Calculated properties

When rhombohedral TaNbCN (R3m) is calculated with PBEsol, the average volume per atom is 10.8 A^3/atom.
We ran LDA on monoclinic InGaO3 (Cm) and found that its average volume per atom is 11.8 A^3/atom. As measured, InGaO3 (P63/mmc) has a volume of 11.42 Å³/atom (diffraction).
When orthorhombic ordered Al0.5In0.5Sb0.875As0.125 (Fmm2) is calculated with PBEsol, the average volume per atom is 31.0 A^3/atom.
We ran PET-OMat-S (machine-learned potential) on monoclinic titanium orthosilicate (C2) (remark: doubtful) and found that its average volume per atom is 19.1 A^3/atom.
When trigonal Si4C3Sn (P3m1) is calculated with PBE, the average volume per atom is 13.5 A^3/atom.
When anatase-type SnO2 (I41/amd) is calculated with PBE, the average volume per atom is 14.2 A^3/atom. Measurements on SnO2 (P42/mnm) find a volume of 11.92 Å³/atom (diffraction).
When BaPbZr2O6 (P4/mmm) is calculated with PBEsol, the average volume per atom is 14.4 A^3/atom.
We ran PBEsol on silver and found that its average volume per atom is 16.6 A^3/atom. Experiment gives it a volume of 17.05 Å³/atom (293 K, diffraction).